DFT results

Task: estimate the r2SCAN result for the (110) surface plane of CoFe₂P₂W [Pmn2₁, orthorhombic].
Answer: work function 4.5 eV

Q: What does r2SCAN0 give for CsO₃P [Pma2, orthorhombic]?
A: The calculated least direct gap is 8.01 eV and the density is 3.65 g/cm³.

Q: What does r2SCAN give for Co₂GeTa [P6₃/mmc, hexagonal]?
A: The shear modulus is 111 GPa and the Young's modulus is 283 GPa.

Q: What does HSE06 give for ordered Mg₀.₂₅Zn₀.₇₅S [R3̄, rhombohedral]?
A: The calculated band gap is 2.6 eV.
When Mg0.25Zn0.75S (alloy, P63mc) is measured, the band gap is 3.95 eV (film, 300 K, optical transmission).

Q: What does r2SCAN give for La₂O₆RhY [Pc, monoclinic]?
A: The magnetic moment is 0.0 μB per atom.

Q: What does r2SCAN+rVV10 give for BiGeO₇Ru [P1, triclinic]?
A: The largest atomic moment is 1.33 μB, the magnetisation is 0.00 T and the size of the spin polarisation at Fermi level is 42 %.

Task: estimate the HSE06 result for Cs₂Fe₂GaO₆Rb [P2₁, monoclinic].
Answer: calculated least direct gap 4.51 eV

Q: What does r2SCAN+rVV10 give for Bi₆Sn₅TeZn₄ [F4̄3m, cubic]?
A: The bulk modulus is 43 GPa.

Task: estimate the PBEsol result for AlC₂Mn₂Nb [P6₃/mmc, hexagonal].
Answer: formation energy -0.3 eV per atom

Q: What does r2SCAN+rVV10 give for the (601̄) surface plane of GaSbSn₃ [C2/m, monoclinic]?
A: The surface energy is 0.8 J/m².

Task: estimate the r2SCAN result for ScGe3Te [P-3m1].
Answer: formation energy -0.5 eV per atom

Task: estimate the r2SCAN result for Nb3C [C2/m].
Answer: volume 15 Å³ per atom

Task: estimate the r2SCAN result for Ag₂CaS₄W [P1̄, triclinic].
Answer: formation energy -1.0 eV per atom

Q: What does r2SCAN give for BTi₃ [Pmn2₁, orthorhombic]?
A: The density is 4.57 g/cm³, the energy above competing phases is 17 meV/atom, the cohesive energy is 5.49 eV/atom and the states at Fermi level is 0.57 per eV per atom.

Task: estimate the r2SCAN+rVV10 result for BrGdI [R3m, rhombohedral] (remark: the magnetic order is undecided).
Answer: magnetic moment 2.7 μB per atom

Q: What does r2SCAN+U give for CaMnO₄Se [P4/mmm, tetragonal]?
A: The volume is 17 Å³ per atom.